At the PET-OMat-S+D3(BJ) (machine-learned potential) level, tetragonal perovskite TiPbO3 (+1.5% strain applied along the [110] axis) (remark: doubtful: it relaxed to a cell whose proportions differ from the given one's by over 8%) shows a volume per atom of 13 Å3/atom. In the lab, unstrained TiPbO3 (P4mm) shows a volume of 12.62 Å³/atom (298 K, diffraction).
At the PET-OMat-S (machine-learned potential) level, monoclinic ordered Hf0.25Zr0.5Ti0.25Si (Pm, No. 6) ((001) plane strained biaxially by +3%) shows a volume per atom of 18 Å3/atom.
At the EAM (force field) level, cubic Al7Pd3 (Im-3m, No. 229) shows a volume per atom of 18 Å3/atom.
At the RPBE level, orthorhombic Hf2BiKO6 (Pmm2, No. 25) shows a volume per atom of 15 Å3/atom.